formula & symmetry & case & method & remark & result & observed \\
\hline
Ir4Pt6Ni2CuAu3 & P1 & at 3 GPa & GGA-PBEsol & - & density of states within about 0.4 eV of the Fermi level 1.161 states/eV per atom & - \\
ScAsTe & P4/nmm & - & r²SCAN+SOC & - & formation energy -1.10 eV/atom & - \\
CdZn2HgSe4 & I-4 & - & HSE & - & calculated smallest direct gap 1.381 eV; hole mass (harmonic mean over directions) 0.232 m_e & - \\
Sb2S2Se & R3m & - & rev-vdW-DF2 & - & volume 25.1 Å³/atom & - \\
N & P42/mnm & - & MVS & doubtful & hole mass (harmonic mean over directions) 5.696 m_e & - \\
Cs2AuBi & Cmcm & +3% biaxial strain in the (001) plane & HSE & - & longest distance from Bi to its first shell of neighbours 2.752 Å; strain normal to the (001) plane -2.945 % & - \\
C7H13Cl2N & P212121 & - & PET-OMAD-S+D3(BJ) (machine-learned potential) & without LO-TO splitting & highest zone-center phonon 3042 cm-1 & - \\
ZrMnGe & P-62m & spins parallel & GGA-PBEsol & - & lattice constant a 6.635 Å; lattice constant c 3.781 Å; density 7.562 g/cm³; mean distance to the nearest neighbour 2.588 Å & - \\
TaRh5 & Cmmm & +1% biaxial strain in the (010) plane & r²SCAN & - & longest distance from Rh to its first shell of neighbours 2.783 Å; strain normal to the (010) plane -0.943 % & - \\
HfAl2F8 & C2/m & - & HSE & doubtful: it includes the strain energy of another functional's geometry & formation energy -3.46 eV/atom & - \\
ZnBi2O4 & C2/m & - & LDA & - & calculated band gap 1.74 eV & - \\
In2AlNAs2 & Imm2 & - & PET-OMat-S (machine-learned potential) & - & volume 21.9 Å³/atom & - \\
HfPt2Se5Te & P3m1 & -0.75% biaxial strain in the (0001) plane & r²SCAN & doubtful: the average over energy may be far from the value at the Fermi level itself, and can even change the other way & density of states within about 0.2 eV of the Fermi level 0.102 states/eV per atom & - \\
Pb5Se4Te & R3m & - & BEEF-vdW & doubtful: it includes the strain energy of another functional's geometry & formation energy -0.43 eV/atom & - \\
Cs2SnCl5Br & I4mm & on the lattice of Cs2GeCl5Br & LDA & - & electron effective mass 0.47 m_e & - \\
BaFePtP2 & F222 & - & HSE & - & density of states within about 0.4 eV of the Fermi level 0.345 states/eV per atom; largest spin moment on one atom 3.194 μB & - \\
Ba3GeS4 & P4/mmm & - & rSCAN & - & electron effective mass 0.28 m_e & - \\
Cs2AgRhCl6 & Fm-3m & on the lattice of Rb2AgRhCl6 & GGA-PBEsol & - & hole mass (harmonic mean over directions) 2.674 m_e & - \\
KCuH3 & I4/mmm & - & r²SCAN & - & elastic constant C44 25.98 GPa; shear modulus (Hill average) 10.30 GPa; Young's modulus (Hill average) 26.65 GPa; Poisson's ratio (Hill average) 0.293; longitudinal speed of sound in a polycrystal 3.446 km/s; transverse speed of sound in a polycrystal 1.863 km/s & - \\
Au7Ni2 & P-31m & -0.5% uniaxial strain along [1-100] & EAM (force field) & - & energy relative to the unstrained cell 0.125 meV/atom; uniaxial stress, positive in tension -0.508 GPa & - \\
KAu2AsO4 & I222 & - & HSE & - & calculated smallest direct gap 2.376 eV; hole mass (harmonic mean over directions) 0.872 m_e & - \\
Ta8NbV5 & Pm & -3% uniaxial strain along [100] & r²SCAN & - & volume 16.4 Å³/atom & - \\
In3Ga3PAs5 & R3 & +1% uniaxial strain along [0001], other dimensions held & HSE & - & calculated smallest direct gap 0.435 eV & - \\
CaAs & P63/mmc & started as NiAs type & HSE & - & calculated band gap 0.00 eV & - \\
Mn2Co3Al & Cmmm & +0.5% uniaxial strain along [001] & GGA-PBEsol & - & magnetic moment 1.34 μB/atom & - \\
BiCrF6 & R-3 & - & GGA-PBEsol & - & magnetic moment 0.38 μB/atom & - \\
CdI2-type SiS2 & - & - & PET-OMAD-S+D3(BJ) (machine-learned potential) & - & volume 16.8 Å³/atom & SiS2 (I-42d): volume 21.34 Å³/atom (diffraction) \\
Ti5SnGa2O2 & Amm2 & - & SCAN+rVV10 & - & density of states within about 0.2 eV of the Fermi level 0.500 states/eV per atom & - \\
Al2CS & I-42d & - & TASK & doubtful & hole mass (harmonic mean over directions) 0.566 m_e & - \\
Na2YScTe4 & P2/m & - & N12-SX & - & calculated smallest direct gap 1.484 eV; hole mass (harmonic mean over directions) 0.308 m_e & - \\
Ge6SSe3Te2 & P3m1 & - & GGA-PBEsol & - & calculated smallest direct gap 0.332 eV & - \\
KAlO2 & Pbca & - & HSE & doubtful & hole mass (harmonic mean over directions) 3.765 m_e & - \\